Computed values

crystal; symmetry; case; theory; remark; calculated bandgap energy [eV]; expt.
LiYPCl; R3m; -; GW (G0W0 from PBE); -; 2.84; -
NaYGe2O6; P4/mmm; at 4 GPa; HSE06@PBE; -; 2.98; -
Mn-Co-Pt compound Mn2Co3Pt3; Pmm2; on the lattice of Mn2Co3Ni3; DFT (PBEsol); -; 0.00; -
TaNb2WRu2; P4mm; +1.5% biaxial strain in the (110) plane; DFT (PBEsol); -; 0.00; -
Janus SnSSe; -; -; LDA (VWN); -; 0.59; SnSSe (alloy, P-3m1): band gap 1.59 eV (nanostructure, diffuse reflectance)
In3Ga2P4As; R3m; -; rev-vdW-DF2; -; 0.17; -
ZnPtF6 (zinc platinum fluoride); R-3; +1% uniaxial strain along [11-20]; vdW-DF-cx; -; 2.10; -
ZrS2 (zirconium sulfide); P-3m1; -; DFT (PBEsol); -; 0.57; band gap 1.68 eV (1T)
ordered ZnS0.5Se0.5; P3m1; -3.6% biaxial strain in the (0001) plane; DFT (PBEsol); -; 1.36; -
MoSeTe; P-3m1; +3% biaxial strain in the (0001) plane, other dimensions held; HSE06@PBE; -; 0.78; -
pyrochlore La2Ti2O7; -; -; HSEsol; -; 4.37; La2Ti2O7 (P21): optical gap 4.0 eV
GeSi5C6; P3m1; -; PBE0@PBE; -; 3.26; -
SnGe2Se3; C2/m; +1.5% biaxial strain in the (010) plane; DFT (PBE); -; 0.00; -
ordered Sn0.5Si0.5O2; Cmmm; -0.5% biaxial strain in the (001) plane; GW (G0W0 from PBE); -; 4.24; -
ZrTaNb2N4 (zirconium tantalum niobium nitride); P3m1; +2.4% biaxial strain in the (0001) plane, other dimensions held; DFT (LDA); -; 0.00; -
ordered AlTe0.5Se0.5; R3m; -; HSE06@PBE; -; 1.59; -
ordered MgS0.5Se0.5; P4/mmm; -1.5% uniaxial strain along [110]; GW (G0W0 from PBE); -; 3.43; -
ordered W0.5Mo0.5S2; P-6m2; +1% biaxial strain in the (0001) plane; DFT (PBE); -; 0.75; unstrained W0.5Mo0.5S2 (alloy, P63/mmc): band gap 1.4 eV (photoluminescence at ambient conditions)
ordered Ga0.375Al0.625As; P3m1; +1.2% biaxial strain in the (11-20) plane; DFT (PBE); -; 0.63; -
ordered Hf0.5Zr0.5O2; P-4m2; -2% uniaxial strain along [001]; HSE06@PBE; -; 6.10; -
FeCo4; I4/mmm; +2% uniaxial strain along [100], other dimensions held; DFT (PBE); -; 0.00; -
InGaPAs; R3m; -; WC; doubtful: so small a gap may close between the k-points; 0.09; -
LaScO3 (lanthanum scandium oxide); R-3c; -; DFT (PBEsol); -; 4.05; LaScO3 (Pnma): band gap 6.0 eV (onset of optical conductivity)
TlI-type SnS; -; -1.2% uniaxial strain along [001]; HSE06@PBE; -; 0.51; unstrained SnS (Pnma): band gap 1.01 eV (powder, diffuse reflectance spectroscopy)
HfSSe; -; nanosheet; rSCAN; -; 1.22; -
GeTiO4; P63mc; -; DFT (PBEsol); -; 4.36; -
Mn4GaAlB4 (manganese gallium aluminum boride); C2/m; +1.5% biaxial strain in the (010) plane; DFT (PBE); -; 0.00; -
WSTe; -; nanosheet; hybrid DFT (HSE06); -; 0.40; -
In2AlGaO6; R3; -1% biaxial strain in the (0001) plane; PBE+D3; -; 2.00; -
ScInAlN3 (scandium indium aluminum nitride); Cm; -3.6% biaxial strain in the (001) plane; PBE0; -; 3.87; -
NbW3S3Se5; Pm; +3.6% biaxial strain in the (001) plane, other dimensions held; DFT (LDA); -; 0.00; -
GaBNAs; P-6m2; at 2 GPa; PBEsol+D3(BJ); doubtful: it relaxed to a cell whose proportions differ from the given one's by over 8%; 0.25; -